DFT results

## CdBr3Cl2 [P-1, #2]
r2SCAN+rVV10 results
calculated VBM–CBM gap: 1.71 eV

## Cu7Zn7In [P21/m, #11], spin polarisation off
DFT (r2SCAN) results
calculated VBM–CBM gap: 0.00 eV

## Pr3CoO6 [Cmc21, #36]
r2SCAN+U results
remark: 4f levels left out
calculated VBM–CBM gap: 1.96 eV

## CuHfVO5 [P-1, #2]
DFT (r2SCAN) results
calculated VBM–CBM gap: 0.00 eV

## CaMgO2 (calcium magnesium dioxide) [P2/m, #10]
DFT (r2SCAN) results
calculated VBM–CBM gap: 3.93 eV

## Sc5C3As [Pnnm, #58], spin polarisation off
DFT (r2SCAN) results
calculated VBM–CBM gap: 0.00 eV

## YTh3Cr8Al6C6 [Cm, #8]
DFT (r2SCAN) results
calculated VBM–CBM gap: 0.00 eV

## Mg2Sn3O8 [P63mc, #186]
an optimally tuned hybrid with spin-orbit coupling results
calculated VBM–CBM gap: 4.94 eV

## ordered Ba0.5Sr0.5CaSi [Pmn21, #31]
hybrid DFT (HSE06) results
calculated VBM–CBM gap: 0.78 eV

## NiZrN2 [R-3m, #166]
DFT (r2SCAN) results
calculated VBM–CBM gap: 1.63 eV

## BaCoPtO4 [P-1, #2]
r2SCAN+U results
calculated VBM–CBM gap: 0.75 eV

## Ba2HgSb2 [Ibam, #72]
DFT (r2SCAN) results
remark: without spin-orbit coupling
calculated VBM–CBM gap: 0.07 eV

## Y3Al5O12 [Pm]
DFT (r2SCAN) results
calculated VBM–CBM gap: 5.83 eV
experiment: Y3Al5O12 (Ia-3d): optical gap = 6.9 eV (295 K, host exciton peak)

## As2TeSeS [P21/m, #11]
optB86b-vdW results
calculated VBM–CBM gap: 0.50 eV

## KMgCoFe3O8 [P3]
hybrid DFT (HSE06) results
calculated VBM–CBM gap: 2.59 eV

## Cu18Zn2O15 [I41/a, #88]
r2SCAN+rVV10 results
calculated VBM–CBM gap: 0.71 eV